Calculated properties

Formula, Space group, Case, Theory, Remark, Computed smallest direct gap [eV], experimental value
Ge3Si3N8, R3, -0.8% biaxial strain in the (10-10) plane, PBE0@PBE, -, 5.502, -
Mo3 S7 Te1 W1, "P3m1, trigonal", (0001) in-plane biaxial strain of +2%, PBE+D3(BJ), doubtful: the gap is so narrow that the bands may be crossed or inverted, 0.883, -
ordered Ge0.25Sn0.75O2, "Pmmm, orthorhombic", -, HSE06@PBE, -, 2.266, -
Al1 In1 P1 Sb1, "Pmm2, orthorhombic", +1.2% strain applied along the [001] axis, DFT (PBE), -, 0.267, -
ordered GaSe0.5S0.5, "P3m1, trigonal", -, r²SCAN+rVV10, -, 1.550, -
SiO2, P6222, at 6 GPa, HSE06 hybrid DFT, -, 7.574, "SiO2 (P42/mnm) at ambient pressure: optical gap 8.75 eV (single crystal, 290 K, optical absorption threshold)"
CsAgF2, R-3m, -, DFT-LDA, -, 1.774, -
ordered Ga0.5Al0.5N, "Cm, monoclinic", (001) in-plane biaxial strain of +2%, HSE06@PBE, -, 3.789, -